DFT results

Formula  Space group  Case  Method  Remark  Result  experiment
GaN  R3m  -0.8% biaxial strain in the (0001) plane  PET-MAD-S 1.6 (machine-learned potential)  -  volume 11 Å³/atom  unstrained GaN (P63mc): volume 11.52 Å³/atom (diffraction)
monoclinic CdMg3ZnS2Te3  Cm  -2.4% biaxial (001) strain at constant perpendicular cell length  PBEsol+D3  -  energy relative to the unstrained cell 11.34 meV/atom; mean in-plane stress, positive in tension -2.926 GPa  -
Pd4Si  Cmmm  -  GGA-PBEsol  -  elastic Debye temperature 334.8 K  -
trigonal TiPt2Se6  P-3m1  at p = 8 GPa  r2SCAN+D3(BJ)  -  lowest optical phonon at the zone centre (negative if imaginary) 45.66 cm⁻¹  -
triclinic RbScGeBr3Cl3  P1  -  PET-OMat-S (machine-learned potential)  -  volume 35 Å³/atom  -
TaWTiC3  R3  -  GGA-PBEsol  -  density of states within about 0.2 eV of the Fermi level 0.886 states/eV per atom; shear modulus (Hill average) 135.9 GPa; Young's modulus (Hill average) 354.4 GPa; elastic constant C11 497.4 GPa; elastic constant C12 195.5 GPa; elastic constant C13 151.3 GPa  -
orthorhombic ZrVNb2N4  Pmm2  -  MACE-MPA-0 (machine-learned potential)  without LO-TO splitting  highest zone-center phonon frequency 627 cm-1  -
rock-salt GeSe  Fm-3m  -  DFT-LDA  doubtful: the gap is so narrow that the bands may be crossed or inverted  calculated band gap 0.0 eV  GeSe (Pnma): band gap 1.0 eV (single crystal, optical absorption)
trigonal Cd2Zn2STe3  P3m1  -  PET-OMAD-S (machine-learned potential)  -  bulk modulus 46 GPa  -
Ta3MoSnP3  Amm2  -  r2SCAN meta-GGA  -  phonon-limited resistivity at 300 K 117 μΩ cm  -
GaAl3N4  Cm  -1.5% biaxial strain in the (001) plane, other dimensions held  PET-OMAD-S (machine-learned potential)  -  energy relative to the unstrained cell 6.985 meV/atom; mean in-plane stress, positive in tension -7.204 GPa  -
rhombohedral strontium zirconium trioxide (SrZrO3)  R-3c  -  r2SCAN meta-GGA  -  formation energy -3.6 eV/atom  SrZrO3 (Pnma): formation enthalpy -1767.3 kJ/mol (298 K)
monoclinic In3Ga2As4P  Cm  -  SCAN+rVV10  doubtful: the cell isn't fully relaxed  volume 25 Å³/atom  -
zinc-blende ZnTe  -  -  GGA-PBEsol  -  volume 28 Å³/atom  volume 28.22 Å³/atom (diffraction)
Au4AgSn3  Pmm2  -2% uniaxial strain along [001]  r2SCAN meta-GGA  -  density of states within about 0.2 eV of the Fermi level 0.361 states/eV per atom; energy relative to the unstrained cell 0.552 meV/atom; uniaxial stress, positive in tension -0.404 GPa  -
MgZn2Se3  P31m  -  OFR2  -  mean electron effective mass 0.14 m_e  -
tetragonal HfRuVSi2  I-4m2  -  HISS  doubtful; without LO-TO splitting  highest zone-center phonon frequency 538 cm-1  -
rhombohedral RbTlTe  R3m  -  HSE06 hybrid DFT  -  calculated band gap 1.9 eV  -
SnSi2Ge3  I-4m2  -  r2SCAN-L  -  formation energy 0.1 eV/atom  -
tetragonal V4GaGe  P4/mmm  +2% biaxial (001) strain at constant perpendicular cell length  r2SCAN meta-GGA  -  density of states within about 0.2 eV of the Fermi level 0.754 states/eV per atom; energy relative to the unstrained cell 13.82 meV/atom; mean in-plane stress, positive in tension 7.674 GPa  -
triclinic CaAg2SiSe3S  P1  -  r2SCAN meta-GGA  -  mean electron effective mass 0.24 m_e  -
Mg2CdZnS4  Cm  -  GGA-PBEsol  -  static dielectric constant 8  -
tetragonal SnPbTi2O6  I4mm  -  GGA-PBEsol  doubtful: two programs disagree under PBEsol  mean lattice thermal conductivity at 300 K 3.292 W/(m K); lattice thermal conductivity across the c axis at 300 K 3.897 W/(m K); mean lattice thermal conductivity at 300 K with a single isotope of each element 3.302 W/(m K)  -
orthorhombic La2Ga3C  Imm2  -  GGA-PBEsol  without LO-TO splitting  highest zone-center phonon frequency 505 cm-1  -
trigonal HgZnSSe  P3m1  under biaxial strain of +2% in the (0001) plane  r2SCAN meta-GGA  -  lattice constant a 4.124 Å; lattice constant c 6.740 Å; density 6.306 g/cm³; mean distance to the nearest neighbour 2.473 Å; shortest distance from Hg to its first shell of neighbours 2.534 Å; longest distance from Hg to its first shell of neighbours 2.637 Å  -
rhombohedral InCu2Sn4  R-3m  -  r2SCAN+SOC  -  density of states within about 0.2 eV of the Fermi level 0.350 states/eV per atom  -
HfZrMo4  F-43m  -  GGA-PBEsol  without LO-TO splitting  highest zone-center phonon frequency 339 cm-1  -
orthorhombic CdZnSnO4  Imma  -  revM11  -  calculated band gap 7.7 eV  -
CsRbGeCl4  I4mm  -  r2SCAN meta-GGA  -  hole mass (harmonic mean over directions) 0.216 m_e; highest zone-centre vibration of the computed cell 208.9 cm⁻¹  -
monoclinic HfZr2S2Se2Te2  Cm  under biaxial strain of +1.2% in the (001) plane  rVV10  -  density of states within about 0.2 eV of the Fermi level 0.150 states/eV per atom; energy relative to the unstrained cell 1.394 meV/atom; mean in-plane stress, positive in tension 0.716 GPa  -
HfZrCo4  F-43m  -  r2SCAN-L  -  density of states within about 0.2 eV of the Fermi level 1.339 states/eV per atom  -
trigonal Be5CdTe6  P31m  -  GGA-PBEsol  -  volume 24 Å³/atom  -